Simulation summary

Calculations on PdTe2 (space group No. 164) with revTPSS yield a DOS within ~0.2 eV of E_F of 0.470 states/eV per atom and an average electron speed at the Fermi level of 6.520 10⁵ m/s. Calculations on Mo2RuCu (space group No. 99) with r2SCAN yield a DOS within ~0.2 eV of E_F of 0.943 states/eV per atom, an average electron speed at the Fermi level of 2.697 10⁵ m/s, a direction-averaged ω_p of 4.142 eV, an unscreened plasma energy in the basal plane of 4.104 eV, an intraband plasma energy for polarisation parallel to the c axis of 4.218 eV and an orientationally averaged ρλ figure of merit of 9.897 10⁻¹⁶ Ω m². With optB86b-vdW, we obtain for CaZn2Sb2 (space group No. 164) a DOS within ~0.2 eV of E_F of 0.046 states/eV per atom. Calculations on D022-TiGa3 (space group I4/mmm) (on the lattice of TiAl3) with PBE yield a DOS within ~0.2 eV of E_F of 0.416 states/eV per atom and an average electron speed at the Fermi level of 4.920 10⁵ m/s. Calculations on ZrRuNiSi2 (space group No. 119) with LDA yield a DOS within ~0.2 eV of E_F of 0.460 states/eV per atom. With r2SCAN, we obtain for Ti2TaAl5 (space group No. 123) a DOS within ~0.2 eV of E_F of 0.469 states/eV per atom, a VRH shear modulus G of 87.22 GPa, a VRH-averaged elastic modulus E of 212.8 GPa, a C11 of 203.7 GPa, a C12 of 114.2 GPa and a C13 of 68.64 GPa. With r2SCAN, we obtain for VWSi (space group No. 216) a DOS within ~0.2 eV of E_F of 0.616 states/eV per atom, an average electron speed at the Fermi level of 3.975 10⁵ m/s, a spin polarization around the Fermi energy of -21.54 % and a maximum spin magnetic moment on a single atom of 1.516 μB. Calculations on Na2Au (space group No. 140) with PBEsol yield a DOS within ~0.2 eV of E_F of 0.299 states/eV per atom, a direction-averaged ω_p of 5.884 eV, an unscreened plasma energy in the basal plane of 4.420 eV, an intraband plasma energy for polarisation parallel to the c axis of 8.049 eV, an orientationally averaged ρλ figure of merit of 15.26 10⁻¹⁶ Ω m² and an ab-plane ρ × λ of 23.71 10⁻¹⁶ Ω m². Calculations on PdAuSnSb (space group P3m1) with WC yield a DOS within ~0.2 eV of E_F of 0.389 states/eV per atom and an average electron speed at the Fermi level of 8.731 10⁵ m/s. Calculations on α-Ca (-1.5% biaxial strain in the (001) plane) with r2SCAN yield a DOS within ~0.2 eV of E_F of 1.173 states/eV per atom, an average electron speed at the Fermi level of 4.555 10⁵ m/s, a direction-averaged ω_p of 4.584 eV, an unscreened plasma energy in the basal plane of 4.613 eV, an intraband plasma energy for polarisation parallel to the c axis of 4.527 eV and an orientationally averaged ρλ figure of merit of 12.80 10⁻¹⁶ Ω m². Calculations on Ti2AlN (space group P63/mmc) (-1% biaxial strain in the (0001) plane) with AM05 yield a DOS within ~0.2 eV of E_F of 0.458 states/eV per atom, a ΔE vs. the undeformed cell of 2.984 meV per atom and an average in-plane stress (σ_xx + σ_yy)/2 (tensile > 0) of -3.638 GPa. Calculations on beta-LiAl with PBEsol yield a DOS within ~0.2 eV of E_F of 0.178 states/eV per atom, an average electron speed at the Fermi level of 5.497 10⁵ m/s, a VRH shear modulus G of 35.30 GPa, a VRH-averaged elastic modulus E of 85.70 GPa, a C11 of 72.56 GPa and a C12 of 38.58 GPa. Calculations on hcp Hf (space group No. 194) (at 1 GPa) with PBE yield a DOS within ~0.2 eV of E_F of 0.778 states/eV per atom and an average electron speed at the Fermi level of 3.594 10⁵ m/s. Calculations on WNbCSi (space group No. 25) with PBE yield a DOS within ~0.2 eV of E_F of 0.461 states/eV per atom and an average electron speed at the Fermi level of 3.958 10⁵ m/s. Calculations on Pt (+2.4% shear strain between [110] and [001]) with r2SCAN yield a DOS within ~0.2 eV of E_F of 1.714 states/eV per atom, an average electron speed at the Fermi level of 4.317 10⁵ m/s, a direction-averaged ω_p of 8.829 eV, an orientationally averaged ρλ figure of merit of 3.741 10⁻¹⁶ Ω m², a ΔE vs. the undeformed cell of 1.528 meV per atom and a shear stress of 1.544 GPa. Experiment gives unstrained Pt (Fm-3m) a plasma energy of 5.15 eV (Drude fit by eye to infrared optical constants). Calculations on Nb2TiC3 (space group No. 164) with PBEsol yield a DOS within ~0.2 eV of E_F of 0.334 states/eV per atom, a VRH shear modulus G of 211.0 GPa, a VRH-averaged elastic modulus E of 513.2 GPa, a C11 of 577.5 GPa, a C12 of 150.1 GPa and a C13 of 180.6 GPa. With r2SCAN, we obtain for L21 ZrCu2Al a DOS within ~0.2 eV of E_F of 0.291 states/eV per atom and an average electron speed at the Fermi level of 7.691 10⁵ m/s. Calculations on Pb3NBi (space group No. 221) with PBE (remark: doubtful) yield a DOS within ~0.2 eV of E_F of 0.505 states/eV per atom. With r²SCAN+rVV10, we obtain for diamond cubic Sn (-1.2% biaxial strain in the (111) plane) a DOS within ~0.2 eV of E_F of 0.027 states/eV per atom, a ΔE vs. the undeformed cell of 3.207 meV per atom and an average in-plane stress (σ_xx + σ_yy)/2 (tensile > 0) of -1.248 GPa. Calculations on In2PAs (space group No. 166) with PBE yield a DOS within ~0.2 eV of E_F of 0.529 states/eV per atom and an average electron speed at the Fermi level of 6.986 10⁵ m/s. With PBEsol, we obtain for RuO2 (space group No. 136) (-3% biaxial strain in the (001) plane) a DOS within ~0.2 eV of E_F of 0.508 states/eV per atom, a direction-averaged ω_p of 3.577 eV, an unscreened plasma energy in the basal plane of 3.601 eV, an intraband plasma energy for polarisation parallel to the c axis of 3.529 eV, an orientationally averaged ρλ figure of merit of 12.34 10⁻¹⁶ Ω m² and an ab-plane ρ × λ of 12.50 10⁻¹⁶ Ω m². As measured, unstrained RuO2 (P42/mnm) has a plasma energy of 5.22 eV (Drude term of Drude-Lorentz fit, bulk) and a plasma energy of 3.16 eV (in the basal plane, reflectivity). With PBE, we obtain for Ti2RuCu (space group No. 123) a DOS within ~0.2 eV of E_F of 1.001 states/eV per atom and an average electron speed at the Fermi level of 2.477 10⁵ m/s. Calculations on TaRuRhTi (space group P4mm) with rev-vdW-DF2 yield a DOS within ~0.2 eV of E_F of 0.822 states/eV per atom and an average electron speed at the Fermi level of 3.660 10⁵ m/s. With PBEsol, we obtain for L21 ScNi2Ga a DOS within ~0.2 eV of E_F of 0.596 states/eV per atom, an average electron speed at the Fermi level of 4.737 10⁵ m/s, a VRH shear modulus G of 54.37 GPa, a VRH-averaged elastic modulus E of 145.4 GPa, a C11 of 193.4 GPa and a C12 of 125.9 GPa.